crystal & space group & method & volume [Å³/atom] & experiment \\
\hline
monoclinic LaAgW₂O₈ & C2/m & vdW-DF-cx & 13.8 & - \\
tetragonal ordered Zn₀.₅Cd₀.₅O & P4/mmm & DFT (r2SCAN) & 11.6 & - \\
In2NP & P3m1 & PET-OMat-S (machine-learned potential) & 21.0 & - \\
orthorhombic PAsO₄ & Pnma & r2SCAN+D3(BJ) & 12.4 & volume 12.71 Å³/atom (diffraction) \\
monoclinic NiCdAl₄ & C2/m & PET-OMat-S (machine-learned potential) & 18.1 & - \\
orthorhombic FeNi₃B₂ & Fmm2 & DFT (PBE) & 8.9 & - \\
ScYO3 & C2/m & optB88-vdW & 12.5 & - \\
FeB-type TiSi & Pnma & DFT (PBE) & 14.9 & - \\